r2SCAN gives trigonal Ti3CN (P3m1, no. 156) a mean atomic volume of 11.7 Å3/atom. r2SCAN predicts that orthorhombic OsAl6 (Cmcm, no. 63) has a mean atomic volume of 15.6 Å3/atom. r2SCAN+U+rVV10 predicts that rhombohedral CoTeO3 (cobalt(II) tellurite) (R-3, no. 148) has a mean atomic volume of 14.6 Å3/atom. r2SCAN+rVV10 gives rhombohedral CsBiTe2 (R-3m, no. 166) a mean atomic volume of 40.4 Å3/atom. HSE06 gives monoclinic LuGaZrSn4O13 (C2/m, no. 12) a mean atomic volume of 12.8 Å3/atom. r2SCAN+D4 gives trigonal Ga2GeSe4 (P-3m1, no. 164) a mean atomic volume of 24.8 Å3/atom. r2SCAN+rVV10 predicts that orthorhombic Ac9Sb4As2N3 (Pnma, no. 62) has a mean atomic volume of 32.5 Å3/atom. HSE06 predicts that ZnAs2O4 (P42/mbc) has a mean atomic volume of 14.5 Å3/atom. In the lab, ZnAs2O4 (P21/c) shows a volume of 14.33 Å³/atom (diffraction). HSEsol gives triclinic Ba16CuAl6NbSb8S40 (P1, no. 1) a mean atomic volume of 26.3 Å3/atom. r2SCAN predicts that orthorhombic ThCoC2 (Amm2, no. 38) has a mean atomic volume of 13.1 Å3/atom. r2SCAN+rVV10 gives InTaF8 (P4/m) a mean atomic volume of 22.7 Å3/atom. revTPSS predicts that tetragonal TiTaC2 (I41/amd, no. 141) has a mean atomic volume of 10.6 Å3/atom. r2SCAN+rVV10 predicts that trigonal Pt2SnO6 (P-31m, no. 162) has a mean atomic volume of 12.0 Å3/atom. r2SCAN predicts that triclinic ordered Na0.5Li2.5Ga3.5Al0.5SbTe6 (P1, no. 1) has a mean atomic volume of 30.3 Å3/atom. r2SCAN gives cubic V12Re3Ru (Pm-3m, no. 221) a mean atomic volume of 13.4 Å3/atom. r2SCAN+rVV10 predicts that orthorhombic ordered Mg0.25Cd0.75S (Pmn21, no. 31) has a mean atomic volume of 24.3 Å3/atom. r2SCAN predicts that tetragonal Ti7N8 (P4/mmm, no. 123) has a mean atomic volume of 10.0 Å3/atom. r2SCANh predicts that orthorhombic RbSr3Cu11AuO16 (Imm2, no. 44) has a mean atomic volume of 14.0 Å3/atom. r2SCAN gives hexagonal YAgO2 (P63/mmc, no. 194) a mean atomic volume of 16.5 Å3/atom. r2SCAN+rVV10 predicts that triclinic Mg7MoInSn7Sb16 (P1, no. 1) has a mean atomic volume of 34.1 Å3/atom. r2SCANh gives monoclinic ordered ZnSnAs0.5P1.5 (C2, no. 5) a mean atomic volume of 23.1 Å3/atom. r2SCAN predicts that rhombohedral Th3Pt4 (R-3, no. 148) has a mean atomic volume of 22.7 Å3/atom. r2SCAN+U gives monoclinic Co3AsO8 (C2/m, no. 12) a mean atomic volume of 10.3 Å3/atom. r2SCAN+rVV10 gives MgInPTe (Pmn21) a mean atomic volume of 28.9 Å3/atom.